Simulation summary

| Crystal | Symmetry | System | Functional | Remark | Result | lab value |
|---|---|---|---|---|---|---|
| LuScGe2O7 | No. 5 | - | hybrid DFT (HSE06) | - | crystal density 5.556 g/cm3; ⟨dNN⟩ 1.818 Å; unit-cell parameter a 6.722 Å; unit-cell edge length b 8.839 Å; c 4.909 Å; lattice parameter β (conventional cell) 102.1 degrees | - |
| Cu2Ga2STe3 | No. 5 | (001) in-plane biaxial strain of +2%, no out-of-plane cell relaxation | hybrid DFT (HSE06) | without LO-TO splitting | highest phonon wavenumber at q = 0 (without LO–TO splitting) 289 1/cm | - |
| CuBC4N4 | P-43m | -1.6% biaxial strain in the (001) plane | HISS | - | calculated bandgap 5.43 eV | - |
| Ba6In2ON | Fm-3m | - | MACE-MPA-0 (machine-learned potential) | - | formation energy per atom -0.82 eV per atom | - |
| calcium strontium arsenide CaSr2As2 | No. 164 | - | DFT-PBEsol | - | minimum optical phonon frequency ω_min at the Γ point (imaginary modes negative) 88.20 1/cm | - |
| CsRbHfCl2I4 | No. 8 | - | hybrid DFT (HSE06) | - | calculated bandgap 3.41 eV | - |
| nickel diselenide | No. 164 | under biaxial strain of +2.4% in the (0001) plane | HISS+SOC | - | calculated bandgap 0.00 eV | - |
| In3Al3P2Sb4 | No. 156 | - | DFT (r2SCAN) | without LO-TO splitting | highest phonon wavenumber at q = 0 (without LO–TO splitting) 416 1/cm | - |
| trigonal selenium | No. 152 | 6 GPa | DFT (LDA) | - | average volume per atom 20.4 Å³/atom | Se (P3221) at ambient pressure: volume = 27.10 Å³/atom (diffraction) |
| LN-type zinc metatitanate | - | under biaxial strain of +1.5% in the (0001) plane | PBEsol+DMFT | - | largest long-lived d-shell local moment in the paramagnetic state 0.000 Bohr magnetons; largest instantaneous d-shell magnetic moment 1.165 Bohr magnetons | - |
| LiLa2AuO2Se2 | No. 115 | under biaxial strain of +2.4% in the (001) plane | DFT (r2SCAN) | - | strain-induced change in total energy 8.823 meV atom⁻¹; mean in-plane stress σ∥ (positive = tensile) 2.944 GPa | - |
| magnesium zinc oxide Mg2ZnO3 | No. 131 | - | DFT-PBEsol | - | formation energy per atom -2.22 eV per atom | - |
| Ag2TiSeTe2 | No. 36 | - | DFT (r2SCAN) | - | crystal density 5.636 g/cm3; ⟨dNN⟩ 2.580 Å; unit-cell parameter a 13.07 Å; unit-cell edge length b 7.387 Å; c 7.296 Å; average Ti-site bond length (4 nearest neighbors) 2.527 Å | - |
| scandium indium nitride Sc2InN3 | No. 164 | +0.5% strain applied along the [0001] axis | evGW0@PBEsol | - | calculated minimum vertical band gap 3.424 eV | - |
| In5N4As | No. 44 | - | SG4 | - | mean density of states in a window of roughly ±0.2 eV centred on EF 0.101 states/eV per atom | - |
| barium manganese lead germanide Ba2Mn4PbGe3 | No. 38 | - | DFT-PBEsol | - | average volume per atom 21.2 Å³/atom | - |
| intermetallic TaW4 | No. 166 | under biaxial strain of +1% in the (11-20) plane | EAM (force field) | without LO-TO splitting | highest phonon wavenumber at q = 0 (without LO–TO splitting) 197 1/cm | - |
| intermetallic HfIr2Cu | No. 123 | - | hybrid DFT (HSE06) | - | bulk modulus K 241 GPa | - |
| intermetallic WRuCu2 | No. 119 | - | PET-OMat-S (machine-learned potential) | without LO-TO splitting | highest phonon wavenumber at q = 0 (without LO–TO splitting) 232 1/cm | - |
| Hg5Se2Te3 | R3m | -0.75% uniaxial strain along [1-100] | DFT (LDA) | - | strain-induced change in total energy 0.176 meV atom⁻¹; uniaxial stress (+ tensile, − compressive) -0.259 GPa | - |
| TlTeS | Cmcm | at 4.5 GPa | DFT-PBEsol | - | minimum optical phonon frequency ω_min at the Γ point (imaginary modes negative) 30.63 1/cm | - |
| TaTiGe2Si2 | No. 38 | - | DFT-PBEsol | - | average volume per atom 15.0 Å³/atom | - |
| barium magnesium telluride Ba4MgTe5 | No. 166 | - | r2SCAN+D3(BJ) | - | average high-frequency dielectric constant 5.834; polarization-averaged long-wavelength refractive index 2.415; birefringence (ne − no) 0.003 | - |
| platinum telluride PtTe5 | No. 65 | 1.5 GPa | LDA (VWN) | - | mean density of states in a window of roughly ±0.2 eV centred on EF 0.336 states/eV per atom | - |